Computed values

At the the study of adsorption in BEEF-vdW (on RPBE's structures) level, the (11-20) surface of V2Mn3Ga (P-3m1) (slab: large) shows a standard deviation of the hydrogen adsorption energy over the BEEF-vdW ensemble of 0.06 eV.
At the r²SCAN level, a (0 0 1)-oriented surface of Sr3AlSb3 (#64) shows an ionisation energy of 3.70 eV.
At the the study of a defect (r2SCAN, along one configuration coordinate) level, sulfur-site antimony in Cd5OS4 (#119) shows a full width at half maximum of the defect emission at 300 K of 0.33 eV and a Huang–Rhys parameter S of the defect center of 11.9.
At the r2SCAN+rVV10 level, YTi2Ga4 (I4/mmm) shows an enthalpy of formation of -0.62 eV atom⁻¹.
At the r²SCAN level, Pr15SbI16O80 (C2) shows a density of 5.54 g/cm3 and a ΔE vs. competing phases of 84 meV/atom.
At the r²SCAN level, interstitial P in Co7NiSi16 (Fm-3m) (remark: with one Co atom pushed out of its site) shows a ΔV on adding one P atom of 15.6 Å3.
According to r2SCAN+rVV10, Sc6CoCu5 (Immm) has a theoretical band gap of 0.00 eV.
In experiments on Mn3SnN (Pm-3m), the ordered moment is 2.5 μB (powder, for Mn, 250 K, neutron diffraction) and the saturation moment per atom is 0.396 μB (perovskite, ferromagnetic, per Mn atom). According to r²SCAN, antiperovskite Mn3SnN (Pm-3m) (remark: the magnetic order is undecided) has a maximum local magnetic moment of 3.31 μB, a spontaneous magnetization of 0.61 T, an unsigned degree of spin polarisation at E_F of 19 % and a magnetic energy difference ΔE = E_other − E_FM (lowest-energy other order) of -195 meV per magnetic atom.